Calculated properties

crystal & symmetry & system & functional & remark & average volume per atom [Å³ per atom] & observed \\
\hline
C18H16S2 & P21/c, No. 14 & - & rVV10 & - & 9.7 & volume = 10.58 Å³/atom (300 K, diffraction) \\
InAl5P2As4 & P3m1, No. 156 & - & PET-OMAD-S (machine-learned potential) & - & 22.9 & - \\
SnVF5 & Immm, No. 71 & non-spin-polarized & DFT-r2SCAN & - & 16.0 & - \\
Zr3PbC & Cmcm & +0.8% biaxial strain in the (010) plane & DFT-r2SCAN & - & 19.6 & - \\
InBr & Cmcm & -3% biaxial strain in the (010) plane & AM05 & - & 30.5 & unstrained InBr (Cmcm): volume = 32.67 Å³/atom (diffraction) \\
Li2TiN2 & P-3m1 & - & SevenNet-0 (machine-learned potential) & - & 9.0 & - \\
CoPtCu5 & Cm & +1% biaxial strain in the (001) plane & DFT-PBEsol & - & 12.0 & - \\
MnCo6Ga6 & Immm, No. 71 & - & PET-OMat-S (machine-learned potential) & - & 13.1 & - \\
Zr2PtNiSi4 & Pm, No. 6 & -1.5% biaxial strain parallel to (100) & PET-OMat-S (machine-learned potential) & - & 15.9 & - \\
zinc sulfide & P3m1, No. 156 & - & Stillinger-Weber (force field) & - & 19.8 & ZnS (16-layer polytype, P63mc): volume = 19.78 Å³/atom (diffraction) \\
Ti3ZrO & Pm-3m & - & DFT-PBEsol & - & 14.8 & - \\
SrMnGa3 & Pm-3m, No. 221 & - & DFT-HSE06 & - & 22.3 & - \\
strontium trisulfide & Aea2, No. 41 & -2.4% biaxial strain parallel to (001) & DFT-PBEsol & - & 23.5 & - \\
anatase (titanium dioxide) & - & -2% biaxial strain parallel to (001) & Buckingham (force field) & - & 11.1 & unstrained TiO2 (I41/amd): volume = 12.01 Å³/atom (diffraction) \\
Na2Cu2CaBi2 & R-3m & - & PET-MAD-S 1.6 (machine-learned potential) & - & 24.9 & - \\
Ga6TeSe2S3 & P3m1 & - & PET-OMat-S+D3(BJ) (machine-learned potential) & - & 23.8 & - \\
niobium diboride & R-3m, No. 166 & - & DFT-PBEsol & - & 9.7 & - \\
Cs2AuH5 & I4mm, No. 107 & -2% biaxial strain parallel to (001) & MS2 & - & 22.5 & - \\
Co6Al & R-3 & - & PET-OMat-S (machine-learned potential) & - & 11.3 & - \\
Pb4SnS4Te & I4mm & +1% uniaxial strain along [100] & DFT-PBEsol & - & 27.8 & - \\
RhCo2Cu2Al5 & C2/m, No. 12 & - & DFT-r2SCAN & - & 13.3 & - \\
Fe2Rh3Pt2 & C2/m, No. 12 & - & DFT-HSE06 & not the ground state & 14.1 & - \\
Sc4PAsBi2 & P2/m & P2/m order with 46% unlike pairs & DFT-PBEsol & - & 22.3 & - \\
TaNb11 & Immm, No. 71 & +1% biaxial strain parallel to (010) & DFT-r2SCAN & - & 18.1 & - \\